* Co2Si (Pnma): vdW-DF2 formation energy -0.19 eV per atom; vs experiment: formation enthalpy -123 kJ/mol (give or take 0.021, at 298 K, by Knudsen effusion mass spectrometry)
* fluorite CdF2 (#225): r²SCAN+D4 volume 12.9 Å³ per atom; vs experiment: volume 13.03 Å³/atom (diffraction)
* orthorhombic OsB2 (Pmmn): hybrid DFT (HSE06) lattice constant a 2.855 Å, lattice constant b 4.667 Å, lattice constant c 4.069 Å; vs experiment: a = 4.673, b = 2.87, c = 4.079 Å (orthorhombic OsB2 type, single crystal, 100 K, Pmmn setting, single-crystal XRD, on the paper's own axes)
* rock-salt AgF (#225): revTPSS TO phonon at Γ 195 cm⁻¹; vs experiment: zone-centre TO phonon 5.1 THz (NaCl structure)
* ZnBr2 (#142): DFT (PBEsol) formation energy -0.86 eV per atom; vs experiment: formation enthalpy -328 kJ/mol (298 K)
* Nd2Ti2O7 (#4): r²SCAN+D3 static dielectric constant 35.7; vs experiment: static permittivity 36.5 (ceramic, at 9.1 GHz)
* inverse spinel CoGa2O4 (#74): BLYP spin moment of Co 2.46 μB
* bcc Fe: optB86b-vdW volume 11.1 Å³ per atom; vs experiment: volume 11.77 Å³/atom (300 K, diffraction)
* β-K3AlF6 (#87): PBE+D3 volume 15.5 Å³ per atom
* KCN (#59): MS2, Reuss's bound, as under hydrostatic pressure bulk modulus 16 GPa; vs experiment: KCN (cubic, Fm-3m): bulk modulus 14.3 GPa (single crystal, 298 K, derived from single-crystal elastic constants)
* BaFe2Se3 (#62): BEEF-vdW longitudinal speed of sound 3.04 km/s, transverse speed of sound 1.68 km/s, Debye temperature 185 K; vs experiment: Debye temperature 183 K (polycrystal, calorimetric, T^3 term of a T^3 + T^5 fit to low-temperature heat capacity)
* Mn2Al3Si3O11(OH)3 (#11): revPBE bulk modulus 114 GPa
* 1T-TiSe2 (P-3m1): PBE, Reuss's bound, as under hydrostatic pressure bulk modulus 4 GPa
* shandite Co3Sn2S2: vdW-DF-cx formation energy -0.42 eV per atom
* GdScS3 (#62): DFT (PBE) lattice constant a 7.067 Å, lattice constant b 9.547 Å; vs experiment: a = 7.036, b = 9.457, c = 6.383 Å (diffraction, on the paper's own axes)
* La4Cu6MnS10 (#2), based on the r2SCAN crystal structure: HISS calculated least direct gap 2.88 eV
* CdI2-type ZrSe2: revPBE (remark: it relaxed far from the starting structure; the highest of several in any direction) LO phonon at Γ 246 cm⁻¹
* Bi2WO6 (#29): HSEsol lattice constant a 5.416 Å, lattice constant b 16.453 Å, lattice constant c 5.440 Å; vs experiment: a = 5.441, b = 16.44, c = 5.47 Å (298 K, powder XRD, on the paper's own axes)
* Mo2BC (#63): PBE+D3 volume 10.2 Å³ per atom
* LaAu2Ge2 (#139): vdW-DF3-opt2 lattice constant a 4.472 Å, lattice constant c 10.459 Å; vs experiment: a = 4.422, c = 10.45 Å (ThCr2Si2-type tetragonal, 300 K, powder XRD)
* RTP (RbTiO(PO4)): LAK isotropic shear modulus 55.2 GPa, isotropic Young's modulus 138 GPa, isotropic Poisson's ratio 0.248, elastic constant C11 170 GPa, elastic constant C12 46.6 GPa, elastic constant C13 50.5 GPa
* AuSe (#12): vdW-DF3-opt2 volume 23.0 Å³ per atom; vs experiment: volume 23.02 Å³/atom (diffraction)
* Cr2GaC (P63/mmc): DFT (LDA) lattice constant a 2.807 Å, lattice constant c 12.259 Å; vs experiment: a = 2.88, c = 12.61 Å (MAX phase)
* Tl6SI4 (#128): rVV10 lattice constant a 9.254 Å, lattice constant c 9.708 Å; vs experiment: a = 9.176, c = 9.588 Å (293 K, diffraction)